{"compound": "PbSSe2Sn2", "space_group": "P-3m1", "system": "under biaxial strain of -1.2% in the (11-20) plane", "method": "PET-OMat-S (machine-learned potential)", "volume [Å³/atom]": 27}
{"compound": "α-GaPO4", "space_group": "P3121", "system": "-0.5% uniaxial strain along [11-20]", "experiment": "unstrained GaPO4 (P3121): volume 12.74 Å³/atom (293 K, diffraction)", "method": "PBE", "volume [Å³/atom]": 14}
{"compound": "STeZn2", "space_group": "P-4m2", "method": "PBE+D3", "volume [Å³/atom]": 24}
{"compound": "Al3Ga2InN6", "space_group": "Cm", "system": "[001] axis strained uniaxially by +1%", "method": "PET-OMAD-S (machine-learned potential)", "volume [Å³/atom]": 12}
{"compound": "TaW", "space_group": "Cmm2", "method": "EAM (force field)", "volume [Å³/atom]": 17}
{"compound": "hafnium titanate", "space_group": "I-4m2", "method": "MACE-MPA-0+D3(BJ) (machine-learned potential)", "volume [Å³/atom]": 13}
{"compound": "Nb2W5", "space_group": "C2/m", "system": "under biaxial strain of -1% in the (010) plane", "method": "PBEsol", "volume [Å³/atom]": 16}
{"compound": "SiGa", "space_group": "I-4m2", "method": "AM05", "volume [Å³/atom]": 16}